Computed values

CaZr₂O₅ (#63) was studied in HSE06, of the electrons alone, at long wavelengths, where its linear birefringence equals 0.050 and its refr. index equals 1.876.
AlWO₄ (#12) was studied in DFT (r2SCAN), where its magnetic moment equals 0.00 μB/atom.
Within r2SCAN+rVV10, Pt₃Te₂ (#155) is found to have an E_f of -0.24 eV atom⁻¹.
Ag₂₅Bi₃O₁₈ (#147) was studied in DFT (r2SCAN), where its cell volume per atom equals 15.9 Å^3/atom. In the lab, it shows a volume of 15.77 Å³/atom (diffraction).
Within DFT (r2SCAN), SnGe2Si (R3m) is found to have an E_f of 0.09 eV atom⁻¹.
Sr₃La₄Ge₁₃ (#63) was studied in DFT (r2SCAN), where its density equals 5.85 g/cm^3, its E_compound − E_competing phases equals 40 meV per atom, its cohesive energy (E_coh) equals 4.25 eV atom⁻¹ and its D(E_F) equals 0.41 per eV per atom.
BiVWO₇ (#2) was studied in r2SCAN+rVV10, where its bulk modulus equals 73 GPa.
Within r2SCAN+U, YBi2O4Cl (P4/mmm) is found to have a bulk modulus of 77 GPa.
Cs₃In(O₂)₃ (#155) was studied in hybrid DFT (HSE06), where its calculated E_g equals 4.44 eV.
TaNb₂N₃ (#187) was studied in DFT (r2SCAN), where its E_compound − E_competing phases equals 13 meV per atom.
Within DFT (r2SCAN), ScHfTi₂N₄ (#160) is found to have a shear modulus of 185 GPa and an elastic modulus (E) of 450 GPa.
Zr₂NbC₃ (#12) was studied in DFT (r2SCAN), where its E_f equals -0.90 eV atom⁻¹.
Within G₀W₀@r2SCAN (with r2SCAN's spin-orbit coupling added), Li2Sn2Te3 (R-3m) is found to have a calculated minimum direct band gap (G0W0+SOC) of 0.99 eV and a calculated difference between the direct and fundamental band gaps (G0W0+SOC) of 0.00 eV.
Hf4Nb4TlGe8Sb4Te4 (Cmmm) was studied in r2SCAN+rVV10, where its bulk modulus equals 64 GPa.
Within DFT (r2SCAN), the (010) surface of NaBTeO5 (Pna21) (remark: may be polar) is found to have a surface formation energy of 1.17 J m⁻².
Within DFT (r2SCAN), the (02-21) surface of Nb7C6 (R-3) is found to have a work function φ of 3.35 eV.